YPdAlSi2 [I-4m2] was studied in BEEF-vdW, where its near-Fermi-level density of states (DOS, window half-width ≈ 0.2 eV) equals 0.353 states/eV per atom.
Within AM05, rhombohedral Cd6ZnSe7 [R3m] (remark: doubtful: it includes the strain energy of another functional's geometry) is found to have an E_f of -0.58 eV per atom.
L12 NbCo3 was studied in MACE-MPA-0 (machine-learned potential), where its lowest ω_opt(Γ) (< 0 if imaginary) equals 149.3 1/cm.
BaPtZn [Cmcm] was studied in BEEF-vdW, where its near-Fermi-level density of states (DOS, window half-width ≈ 0.4 eV) equals 0.442 states/eV per atom.
SrCaI4 [P2/m] (-1% biaxial strain in the (100) plane) was studied in r2SCAN+D3(BJ), where its E_strain equals 0.855 meV per atom and its ⟨σ∥⟩ (tension positive) equals -0.322 GPa.
SrHfO3 [Cmcm] (-1% biaxial strain in the (001) plane) was studied in DFT-PBEsol, where its E_strain equals 2.492 meV per atom and its ⟨σ∥⟩ (tension positive) equals -2.950 GPa.
hexagonal TaRu3 [P6_3/mmc] was studied in r2SCAN+rVV10, where its near-Fermi-level density of states (DOS, window half-width ≈ 0.2 eV) equals 1.175 states/eV per atom.
Within hybrid DFT (HSE06), cubic NbRhCo4 [F-43m] is found to have a near-Fermi-level density of states (DOS, window half-width ≈ 0.2 eV) of 0.463 states/eV per atom, a spin polarization near the Fermi level of -57.69 % and a largest on-site spin moment of 2.126 μB.
Within PET-OMAD-S (machine-learned potential), Ta2W2Re [I4mm] is found to have a lowest ω_opt(Γ) (< 0 if imaginary) of 100.7 1/cm.
Within DFT-PBEsol, orthorhombic MnReGa2Si2 [Imma] is found to have a volume of 12.9 Å³/atom.
Within DFT-PBEsol, cubic HfIrCuIn [F-43m] (remark: without LO-TO splitting) is found to have a top zone-centre optical mode of 164 1/cm.
rhombohedral ordered In0.6Al0.4As [R3m] (+1.5% [0001] uniaxial strain) was studied in MACE-MPA-0 (machine-learned potential) (remark: without LO-TO splitting), where its top zone-centre optical mode equals 327 1/cm.
Within optB88-vdW, monoclinic Mg2TaN3 [C2/m] is found to have a directionally averaged hole effective mass (harmonic mean) of 0.558 mₑ.
monoclinic ZnInAlSe2S2 [C2] was studied in DFT (r2SCAN), where its E_f equals -0.95 eV per atom.
Within DFT-PBEsol, PdCuGa2 [P4/mmm] is found to have a volume of 13.8 Å³/atom.
cubic CaPdAg4 [F-43m] ((111) in-plane biaxial strain of +1%, no out-of-plane cell relaxation) was studied in DFT (LDA), where its near-Fermi-level density of states (DOS, window half-width ≈ 0.2 eV) equals 0.276 states/eV per atom.
Within AM05, monoclinic Fr2Ga2Sb2O [C2/m] is found to have a volume of 31.6 Å³/atom.
Within DFT (r2SCAN), orthorhombic NbRuPtCu [Pmmm] is found to have a volume of 14.4 Å³/atom.
Within hybrid DFT (HSE06), antiperovskite Ca3SnO [Pm-3m] (-3% [111] uniaxial strain) is found to have a volume of 22.0 Å³/atom. When unstrained Ca3SnO (Pm-3m) is measured, the volume is 22.59 Å³/atom (diffraction).
tetragonal Sc2Zr2FeRuCo2 [I4mm] was studied in DFT (r2SCAN), where its E_f equals -0.29 eV per atom.
Within DFT (LDA), HfRu2Ti [P4/mmm] (on the lattice of HfRu2In) is found to have a near-Fermi-level density of states (DOS, window half-width ≈ 0.2 eV) of 0.267 states/eV per atom and a ⟨vF⟩ of 6.373 10⁵ m/s.
tetragonal HfZrRuZn [I4/mmm] was studied in DFT (r2SCAN), where its density equals 10.29 g/cm3, its nearest-neighbor distance averaged over all atoms equals 2.825 Å, its unit cell dimension a equals 4.600 Å, its lattice constant c equals 13.30 Å and its Zr-site bond length averaged over the 14 nearest neighbours equals 3.026 Å.
Within MACE-MPA-0 (machine-learned potential), rhombohedral BaPdNiSi [R3m] is found to have a Hill shear modulus of 24.78 GPa, a VRH Young's modulus of 65.96 GPa, an elastic stiffness coefficient c11 of 121.9 GPa, an elastic stiffness coefficient c12 of 61.21 GPa, an elastic stiffness coefficient c13 of 30.52 GPa and an elastic stiffness coefficient c33 of 105.5 GPa.
Within AM05, Sr2InTaO6 [C2/m] is found to have a volume of 13.4 Å³/atom. Experiment gives it a volume of 13.61 Å³/atom (diffraction).